Computed values

## CaGa6Ni2Pd2 (Amm2, No. 38)
HISS results
theoretical band gap: 0.0 eV

## η-O3U, (100) slab, 10.4 Å thick
r2SCAN results
theoretical band gap: 2.0 eV
measured: bulk O3U (phase not stated): band gap = 2.3 eV

## CuMgPd2, (110)-oriented film, roughly 11 Å in thickness, outermost Cu sites occupied by Au
OFR2 results
theoretical band gap: 0.0 eV

## Ba2CdO2S2Zn (P3m1, No. 156), (11-20) slab, 6.1 Å thick
HSE06 results
theoretical band gap: 3.3 eV

## Al4Cu2Ti3 (C2/m, No. 12)
r2SCAN results
theoretical band gap: 0.0 eV

## CoCuO3 (R-3, No. 148), (11-20) slab, 7.2 Å thick
HSE06 results
remark: doubtful
theoretical band gap: 0.9 eV

## AuNiPd2 (R-3m, No. 166), (11-20) slab, 8.3 Å thick
HSE12s results
theoretical band gap: 0.0 eV

## MgSnO2 (Pmm2), sheet, 2 layers
HSE06 results
theoretical band gap: 2.3 eV

## Mg2Rh2Zn (P4/mbm), (101) surface, 13.2 Å film
HSE12s results
theoretical band gap: 0.0 eV

## CaF4Mg (I4_1md, No. 109)
r2SCAN results
theoretical band gap: 7.5 eV

## Al2CuRu3 (P-3m1, No. 164), (11-20) slab, 4.2 Å thick
WC results
theoretical band gap: 0.0 eV

## CaCl2, (101)-oriented film, roughly 14 Å in thickness, outermost Cl sites occupied by Br
optB88-vdW results
theoretical band gap: 4.4 eV

## Al2Fe5 (R-3m, No. 166), (0001) slab, 11.6 Å thick
HSEsol results
theoretical band gap: 0.0 eV

## Ca3Ni7Si2 (R-3m, No. 166)
HSEsol results
theoretical band gap: 0.0 eV

## Pt3U (P6_3/mmc, No. 194), (0001) slab, 9.9 Å thick
PBEsol+SOC results
remark: doubtful
theoretical band gap: 0.0 eV
measured: bulk Pt3U (P63/mmc): band gap = 0 eV (a metal, no gap)

## 1T-NbTe2 (P-3m1, No. 164), ultrathin sheet, 2 monolayers
r2SCAN results
theoretical band gap: 0.0 eV
measured: bulk NbTe2 (C2/m): band gap = 0 eV (a metal, no gap)

## RhSb2Sr6 (P-62m, No. 189), (10-10) slab, 22.5 Å thick
HSE06 results
theoretical band gap: 0.0 eV

## Al4MgY (P-3m1, No. 164)
HSE06 results
theoretical band gap: 0.0 eV

## MoPdPt, (110)-oriented film, slab thickness of about 11 Å, indexed in the ordered cell, Pd atoms nearest the surface replaced with Au
HSE06 results
theoretical band gap: 0.0 eV

## GePtRu3Si3 (P4mm, No. 99), (110) slab, 4.2 Å thick
HSE06 results
theoretical band gap: 0.0 eV

## Ge2IrPt (P2_1/m, No. 11), (010) slab, 7.4 Å thick
HISS results
theoretical band gap: 0.0 eV

## Ag2Pt4S3Se3 (P3m1, No. 156)
B1WC results
theoretical band gap: 0.9 eV

## CrLiSe2 (P-3m1, No. 164)
r2SCAN results
theoretical band gap: 1.1 eV

## CoPt2Rh (R-3m, No. 166), (11-20) slab, 6.7 Å thick
HSE06 results
theoretical band gap: 0.0 eV

## Mg4SeTe3 (Amm2, No. 38)
HSE06 results
theoretical band gap: 2.8 eV

## As2In2Mg, (10-10)-oriented film, approximately 10 Å thick, indexed in the unit cell of the ordered structure
HSE03 results
theoretical band gap: 0.0 eV

## Fe8Pt (I4/mmm, No. 139), (100) slab, 17.1 Å thick
HSE06 results
theoretical band gap: 0.0 eV

## F6FrRu (R-3m, No. 166), (11-20) slab, 4.1 Å thick
HSE06 results
theoretical band gap: 3.8 eV

## In3Ir (Cmcm, No. 63), (001) slab, 8.7 Å thick
PBEsol results
theoretical band gap: 0.0 eV
measured: bulk In3Ir (P42/mnm): band gap = 0 eV (metallic, no gap)

## D011 Al3Ni, (001) slab, 9.6 Å thick
PBEsol results
theoretical band gap: 0.0 eV
measured: bulk Al3Ni (Pnma): band gap = 0 eV (metallic, no gap)

## Sr2SnO4 (Cmce)
LDA results
theoretical band gap: 2.8 eV
measured: optical gap = 4.6 eV (roughly, at an unstated temperature, by optical absorption)

## CdS2Te2Zn3 (P3m1, No. 156), (11-20) slab, 6.2 Å thick
HSE06 results
theoretical band gap: 2.7 eV